Computed values

With HSE, we obtain for Nb2WHfO8 (space group Cmmm) (remark: doubtful) a calculated min. direct gap of 0.682 eV.
With HSE06+D3, we obtain for trigonal AlGa3TeSe3 (space group P3m1) (under biaxial strain of +1.5% in the (0001) plane, other dimensions fixed) a calculated min. direct gap of 1.116 eV, a strain energy per atom of 3.730 meV/atom and an average in-plane stress (tensile positive) of 1.603 GPa.
With PBE0, we obtain for orthorhombic MgAg2SiS4 (space group Pmn2_1) a calculated min. direct gap of 3.539 eV.
With GGA-PBEsol, we obtain for monoclinic FeRuP4 (space group P2/m) a calculated min. direct gap of 0.541 eV.
Calculations on cinnabar-type HgSe (space group P3_221) with HSE06+D3(BJ) yield a calculated min. direct gap of 1.522 eV and a median energy of optical excitations of 4.250 eV. In the lab, HgSe (F-43m) shows a band gap of 0.0 eV (zero-gap material).
Calculations on triclinic C9H8INO2S (space group P-1) (at p = 1.5 GPa) with r2SCAN50+SOC yield a calculated min. direct gap of 6.035 eV.
Calculations on powellite (MoCaO4) with BLYP yield a calculated min. direct gap of 3.573 eV. When MoCaO4 (I41/a) is measured, the band gap is 3.79 eV (tetragonal scheelite, powder, UV-vis diffuse reflectance).
Calculations on In3Ga2P2As3 (space group Imm2) (-2.4% biaxial strain in the (010) plane) with r²SCAN yield a calculated min. direct gap of 0.647 eV.
Calculations on monoclinic NaSbS2 (space group C2/c) with r²SCAN (remark: doubtful: the result may owe much to the strain of another method's geometry) yield a calculated min. direct gap of 0.782 eV. As measured, NaSbS2 (alloy, Fm-3m) has a smallest direct gap of 2.0 eV (film, optical absorption).
Calculations on trigonal Pt3NiO8 (space group P-3m1) with HSE yield a calculated min. direct gap of 2.133 eV.
Calculations on monoclinic AlGa2InAs4 (space group Pm) with PBE0@PBE yield a calculated min. direct gap of 1.614 eV.
Calculations on monoclinic ScBr2I (space group C2/m) with HSE06+D3 yield a calculated min. direct gap of 3.867 eV and a directionally averaged hole effective mass (harmonic mean) of 0.791 mₑ.
Calculations on triclinic SnGe2C3Si2 (space group P1) (under biaxial strain of +2.4% in the (001) plane, other dimensions fixed) with HSE yield a calculated min. direct gap of 0.561 eV, a strain energy per atom of 16.88 meV/atom and an average in-plane stress (tensile positive) of 7.611 GPa.
With B1WC, we obtain for HfSSe (space group C2/m) a calculated min. direct gap of 1.567 eV.
Calculations on tetragonal ZnTl2F4 (space group I4/mmm) with evGW0@r2SCAN yield a calculated min. direct gap of 6.285 eV.
Calculations on Na2ThF6 (space group Immm) with r²SCAN yield a calculated min. direct gap of 7.247 eV.
Calculations on K2AlH5 (space group P4/mmm) with HSE yield a calculated min. direct gap of 3.705 eV, a G_Hill of 15.19 GPa, a Young's modulus E in the Hill approximation of 36.73 GPa, a single-crystal elastic constant C11 of 43.99 GPa, a single-crystal elastic constant C12 of 1.58 GPa and a single-crystal elastic constant C13 of 10.35 GPa.
With GGA-PBEsol, we obtain for RbSc5Te8 (space group C2/m) (+2% uniaxial strain along [100], other dimensions held) a calculated min. direct gap of 0.346 eV.
With HSE, we obtain for scheelite WCaO4 ((100)-plane biaxial strain: +2%) a calculated min. direct gap of 5.538 eV.
Calculations on CuGaTi2O6 (space group R3) with WC yield a calculated min. direct gap of 1.035 eV.
With HSE, we obtain for orthorhombic Mg2AsN3 (space group Cmce) a calculated min. direct gap of 3.238 eV.
With HISS, we obtain for orthorhombic Hf2InYO7 (space group Imma) (cell parameters taken from YInIr2O7) a calculated min. direct gap of 3.917 eV.
With HSE, we obtain for tetragonal Al7PSb6 (space group I-4m2) (+0.5% uniaxial deformation along [100]) a calculated min. direct gap of 1.420 eV, a strain energy per atom of 0.189 meV/atom and a uniaxial tensile stress (negative in compression) of 0.454 GPa.
With HSE, we obtain for tetragonal SnCdAg2Te4 (space group I-42m) (+1% uniaxial deformation along [001]) a calculated min. direct gap of 0.560 eV and a median energy of optical excitations of 3.633 eV.